## SnTiF6 [Fm-3m]
PET-MAD-S 1.6 (machine-learned potential) results
ΔHf: -3.18 eV/atom

## Cu2As [Immm]
PBEsol results
ΔHf: 0.06 eV/atom

## Zr2Se [P63/mmc]
RPA@r2SCAN results
ΔHf: -1.02 eV/atom

## LuScAu2O6 [P2/m]
rMS-RPBEl results
remark: doubtful: it includes the strain energy of another functional's geometry
ΔHf: -1.62 eV/atom

## cubic Mn1 Ni3 S4 [P4̄3m]
MACE-MPA-0 (machine-learned potential) results
ΔHf: -0.49 eV/atom

## tetragonal Ag1 Cd1 Ge1 Na1 O4 [I4̄]
r2SCAN results
ΔHf: -1.39 eV/atom

## monoclinic Br2 Ca4 P1 Sb1 [P2/m]
mBEEF results
ΔHf: -1.64 eV/atom

## bismuthinite (bismuth sulphide) [Pnma]
vdW-DF-cx results
remark: doubtful: it includes the strain energy of another functional's geometry
ΔHf: -0.50 eV/atom
experimental value: formation enthalpy = -143.1 kJ/mol, or -0.2966 eV/atom (298 K, tabulated standard enthalpy of formation)

## monoclinic C3 Ca2 [C2/m]
PBEsol results
ΔHf: -0.17 eV/atom

## Ca2Cu2AsSb [P-6m2]
r2SCAN results
ΔHf: -0.84 eV/atom

## cubic Cs2 F6 Rb1 Sb1 [Fm3̄m]
r2SCAN results
ΔHf: -2.77 eV/atom

## trigonal Cl6 Rb1 Sb1 Sr1 [P312]
PET-OMAD-S+D3(BJ) (machine-learned potential) results
remark: doubtful: it relaxed to a cell whose proportions differ from the given one's by over 8%
ΔHf: -1.77 eV/atom

## rhombohedral Cu2 La1 Pd1 [R3m]
optB88-vdW results
ΔHf: -0.42 eV/atom

## hexagonal La1 Mg2 Zn3 [P6/mmm]
r2SCAN results
ΔHf: -0.23 eV/atom

## cubic Al1 Cu1 Hf1 Ni1 [F4̄3m]
HSE06 results
ΔHf: -0.51 eV/atom

## trigonal Ag2 F6 Pd1 [P3̄1m]
r2SCAN+rVV10 results
remark: doubtful: it includes the strain energy of another functional's geometry
ΔHf: -1.46 eV/atom

## CaMn2P2 [P21/m]
MS0 results
remark: doubtful: it includes the strain energy of another functional's geometry
ΔHf: -0.55 eV/atom

## rhombohedral Ir1 O12 Sm6 [R3̄]
SevenNet-0 (machine-learned potential) results
ΔHf: -2.92 eV/atom

## Ca6Al2C [C2/m]
r2SCAN-L results
remark: doubtful: it includes the strain energy of another functional's geometry
ΔHf: -0.06 eV/atom

## rhombohedral Pt4 Ru1 [R3̄m]
r2SCAN+rVV10 results
ΔHf: 0.00 eV/atom

## cubic C2 Ge1 Sn1 Y6 [Fm3̄m]
PET-OMat-S (machine-learned potential) results
ΔHf: -0.65 eV/atom

## Ba2AuSb [Fm-3m]
SCAN results
remark: doubtful: it includes the strain energy of another functional's geometry
ΔHf: -1.10 eV/atom

## Sr4SeS3 [Cmmm]
r2SCAN results
ΔHf: -2.45 eV/atom

## rhombohedral Bi1 Br6 Cs1 Na2 [R3]
PBEsol+D3(BJ) results
remark: doubtful: it includes the strain energy of another functional's geometry
ΔHf: -1.52 eV/atom

## tetragonal Mg4 Pb1 Se1 Te4 [I4/mmm]
r2SCAN results
ΔHf: -0.92 eV/atom

## monoclinic Sr₂Ta₂O₇ (strontium pyrotantalate) [C2/m]
MACE-MPA-0 (machine-learned potential) results
ΔHf: -3.18 eV/atom

## orthorhombic As1 Mo1 N1 [Cmc2₁]
PBEsol results
ΔHf: -0.17 eV/atom

## tetragonal Cr1 Ru1 Ta1 V1 [P4mm]
HSE06 results
ΔHf: -0.17 eV/atom

## rhombohedral H1 In1 O2 [R3m]
PBEsol results
ΔHf: -1.48 eV/atom

## tetragonal Cu4 Si1 [I4̄2m]
HSE06 results
ΔHf: 0.04 eV/atom

## orthorhombic Ba2 Ga1 In2 Si5 [Amm2]
WC results
remark: doubtful: it includes the strain energy of another functional's geometry
ΔHf: -0.25 eV/atom

## trigonal Al8 Hf1 Zr3 [P3m1]
HSE06 results
remark: doubtful: it includes the strain energy of another functional's geometry
ΔHf: -0.59 eV/atom